Simulation summary

crystal; space group; system; theory; remark; result; lab value
Ti3Nb3Al2C4; P3m1; -; PET-OMAD-S (machine-learned potential); without LO-TO splitting; maximum zone-center phonon frequency (no LO-TO splitting) 655 cm^-1; -
AuO2F6; P-1; at 8 GPa; r²SCAN+D3(BJ); -; "a-axis lattice constant 4.505 angstrom; volumetric mass density 5.987 g/cm^3; average nearest-neighbor distance 1.743 angstrom; ΔV/V0 -15.60 %"; AuO2F6 (P-1): a = 4.933, b = 4.973, c = 5.006 Å (diffraction, on the paper's own axes)
Al4NPAs2; #160; -; PBEsol; -; cell volume per atom 18.9 Å^3/atom; -
HfMg4SiO8; #12; +1% strain applied along the [010] axis; SCAN; -; "strain-induced change in total energy 0.539 meV per atom; tension-positive uniaxial stress 1.817 GPa"; -
NaNiS2; C2/c; -; PBE; -; electronic DOS in a window of about ±0.2 eV centered on the Fermi energy 0.608 states/eV per atom; -
Y2BeAs2Te; #187; -; r2SCAN; -; cell volume per atom 29.6 Å^3/atom; -
ZnNi3; #221; -; PBEsol; -; "electronic DOS in a window of about ±0.2 eV centered on the Fermi energy 1.038 states/eV per atom; spin polarisation near the Fermi level -40.33 %; maximum local spin moment 0.417 μB"; -
MoCs3F6; #225; pressure: 15 GPa; PBE; -; maximum local spin moment 1.520 μB; -
BiLaBaCl8; #5; +1% strain applied along the [010] axis; PBEsol; -; "a-axis lattice constant 8.575 angstrom; unit-cell parameter b 12.72 angstrom; unit-cell edge length c 5.349 angstrom; volumetric mass density 4.498 g/cm^3; average nearest-neighbor distance 2.864 angstrom; d_min(La–first shell) 2.835 angstrom"; -
InN; -; -; GFN1-xTB (tight binding); -; cell volume per atom 17.4 Å^3/atom; volume = 15.39 Å³/atom (diffraction)
Zn3Be2S4Se; #160; +2.4% strain applied along the [11-20] axis; PBE0; -; calculated Eg 4.52 eV; -
In5N2Sb3; #119; -; PBE; -; "volumetric mass density 5.978 g/cm^3; average nearest-neighbor distance 2.503 angstrom; a-axis lattice constant 4.120 angstrom; unit-cell edge length c 31.66 angstrom; average of the 4 shortest interatomic distances from the N site 2.307 angstrom"; -
Ti5C2N3; #139; under biaxial strain of +0.5% in the (110) plane; GFN1-xTB (tight binding); -; "strain-induced change in total energy 0.804 meV per atom; average of the two in-plane principal stresses (tension taken as positive) 2.196 GPa"; -
NbFeBa2O6; #123; under biaxial strain of -3% in the (001) plane; PBE; -; "a-axis lattice constant 3.919 angstrom; unit-cell edge length c 8.788 angstrom; volumetric mass density 6.391 g/cm^3; average nearest-neighbor distance 2.134 angstrom; d_min(Nb–first shell) 1.959 angstrom; longest Nb–X distance (X = first-shell neighbor) 1.997 angstrom"; -
Si2GeSn; #156; -3% strain applied along the [11-20] axis; PET-OMat-S (machine-learned potential); -; cell volume per atom 24.4 Å^3/atom; -
InAlN2; I-42d; -; HSE06@PBE; -; calculated Eg 2.36 eV; Al0.5In0.5N (alloy, wurtzite, P63mc): optical gap = 2.56 eV (film, sputtered on sapphire, degenerate n-type 10^20-10^21 cm-3, Burstein-Moss shifted)
VTaO5; #62; -3.6% (001) biaxial strain, out-of-plane dimension fixed; HSE06; -; calculated min. direct gap 3.519 eV; -
Mo2S2SeTe; P3m1; +1% biaxial strain in the (0001) plane; rVV10; -; "strain-induced change in total energy 2.618 meV per atom; average of the two in-plane principal stresses (tension taken as positive) 1.957 GPa"; -
CdZnSb4; F222; -; PET-OMat-S (machine-learned potential); -; E_f 0.02 eV per atom; -
Zr2HfN3; #12; -; PBE; doubtful: it includes the strain energy of another functional's geometry; energy measured from that of the C2/m ordering with an unlike-pair fraction of 44% 1.971 meV per atom; -
Sn2SSe; #156; -; PBEsol; -; cell volume per atom 26.3 Å^3/atom; -
TiO2; #137; with the lattice vectors of HfO2; r2SCAN; without LO-TO splitting; maximum zone-center phonon frequency (no LO-TO splitting) 589 cm^-1; unstrained TiO2 (rutile, P42/mnm): highest zone-centre phonon = 826 cm⁻¹ (B2g, highest Raman-active mode)
SiGe; #44; under biaxial strain of -1% in the (001) plane; B3PW91; -; calculated min. direct gap 1.118 eV; -
Cu2InScO4; P-31m; -; HSE06; doubtful: it includes the strain energy of another functional's geometry; energy relative to the ordered P-3m1 structure 15.11 meV per atom; -